Computed values

orthorhombic ZnSiN<sub>2</sub>, (001)-plane biaxial strain: -0.5% by r2SCAN meta-GGA => unit-cell edge length a 5.211 Å, lattice constant b 6.226 Å, lattice constant c 5.036 Å, density 4.938 g/cm^3, nearest-neighbor distance averaged over all atoms 1.808 Å, minimum distance from Si to its nearest neighbors 1.732 Å [observed: ZnSiN2 (Pna21): a = 5.246, b = 6.28, c = 5.022 Å (powder XRD, on the paper's own axes)]
Ga<sub>2</sub>HgAs<sub>2</sub> in Cmmm, no. 65 by DFT (PBE) (remark: doubtful: it includes the strain energy of another functional's geometry) => ΔH<sub>f</sub> 0.10 eV/atom
PbSn<sub>3</sub>O<sub>4</sub>, ultrathin sheet, uniaxial strain of +1.6% in the sheet plane, transverse to the shortest primitive vector, no Poisson relaxation by PET-MAD-S 1.6 (machine-learned potential) => strain energy E<sub>s</sub> 2.243 meV atom⁻¹, uniaxial stress as force per unit width (positive for tension) 1.240 N/m
SnSi5C6 in P3m1 by MACE-MPA-0 (machine-learned potential) => volume per atom 11.4 Å3/atom